Computed values

Compound & Symmetry & expt. & Method & B0 [GPa] \\
\hline
rock-salt stannous selenide & Fm-3m, #225 & SnSe (GeS-type orthorhombic (Phase I), Pnma): bulk modulus 39.8 GPa (powder, 300 K, EOS fit to synchrotron XRD P-V data) & DFT (PBE) & 49 \\
tetragonal NiCoSi4 & P4/mmm, #123 & - & DFT (PBEsol) & 184 \\
rhombohedral GaScY2N4 & R-3m, #166 & - & PET-OMat-S (machine-learned potential) & 168 \\
YGaN2 & P3m1 & - & DFT (PBEsol) & 129 \\
LiI & P63mc & LiI (Fm-3m): bulk modulus 17.26 GPa (298 K, isothermal) & PET-OMAD-S (machine-learned potential) & 14 \\
Ta2RuCu & I4/mmm & - & DFT (PBEsol) & 234 \\